In experiments on PbZr0.5Ti0.5O3 (tetragonal perovskite, mainly c-axis oriented, slight rhombohedral content, P4mm), the static permittivity is 250 (film, along c, 300 K, LCR meter). Within PBE0, tetragonal lead zirconate titanate 50/50 (Pb2ZrTiO6) [No. 99] is found to have an ε(0) of 94.

Within DFT (r2SCAN), cubic Ag2Mg2F7 [No. 227] is found to have a bulk modulus of 97 GPa.

Within r2SCAN+rVV10, the (110) surface of Ti3Zn2O [P4132] is found to have a surface energy γ of 2.3 J m-2.

AuIn3O6 [P-1] was studied in ensemble Monte Carlo (on r2SCAN's valleys corrected by HSE06), where its electron drift velocity reduction from E_peak to 2E_peak equals 46 %, its peak drift velocity vp of electrons equals 1.97 10⁷ cm/s, its E-field to attain 90% of max. electron velocity equals 120 kV/cm, its MC-simulated electron mobility μn along the applied field equals 300 cm²/(V s), its electric field at peak electron drift velocity equals 160 kV/cm and its average carrier energy for electrons under a 300 kV/cm applied field equals 0.588 eV.

Within DFT (r2SCAN), Cu2InS3 [Fdd2] is found to have an enthalpy of formation of -0.5 eV per atom.

tetragonal GdZnAsO [No. 129] was studied in DFT (r2SCAN), where its bulk modulus equals 81 GPa.

Within DFT (r2SCAN), trigonal YZr2N3 [No. 164] (spin-orbit: if heavy) is found to have a r2SCAN logarithmically averaged phonon energy ħω_log, with the spin-orbit coupling correction if any of 32.2 meV, an intrinsic London penetration depth from r²SCAN, with any correction for spin-orbit coupling of 41 nm, a ξ_clean (r²SCAN, incl. spin-orbit coupling correction, if any) of 113 nm, a relative spread of the superconducting gap over the Fermi surface (r2SCAN, with any SOC correction) of 46 % and an electron–phonon coupling constant times mean square phonon energy (r2SCAN, including any spin–orbit correction) of 1007 meV².

Within Boltzmann equation in r2SCAN+U, with Hf's mass set to 91.2, triclinic CrHf2O6 [No. 2] (temperature: 300, mass of: Hf, mass: 91.2) is found to have a mean relative phonon linewidth at 300 K (BTE, r2SCAN+U, one element's mass changed) of 1.88 %, a coherence fraction κC/κL at 300 K (r2SCAN+U, BTE, one element's mass changed) of 3.83 %, a 4ph share of the total scattering rate of heat-carrying phonons at 300 K (r2SCAN+U phonon BTE, mass substitution on one element) of 2.2 % and a phonon mean free path at 50% cumulative lattice thermal conductivity at 300 K (BTE, r2SCAN+U, one element's mass changed) of 30.1 nm.

Within DFT (r2SCAN), Ba3MgNb2O9 [P-3m1] is found to have a clamped-ion permittivity ε∞ computed with the r2SCAN functional of 4.49.

Within DFT (r2SCAN), monoclinic Ca2Si2Sb3P(30-1) [No. 5] is found to have a surface energy γ of 0.5 J m-2.

Within DFT (r2SCAN), monoclinic RbTaO3 [C2/m] is found to have a total magnetic moment per atom of 0.0 Bohr magnetons per atom.

CdI2-type cobalt diiodide (gap: G0W0, wavelength: 365, period: 100, width: 30, height: 150) was studied in r2SCAN+rVV10 with the gap of VASP's G0W0@r2SCAN, with independent particles, where its film refractive index at 365 nm equals 2.76 and its extinction coefficient k of the film at 365 nm equals 0.48.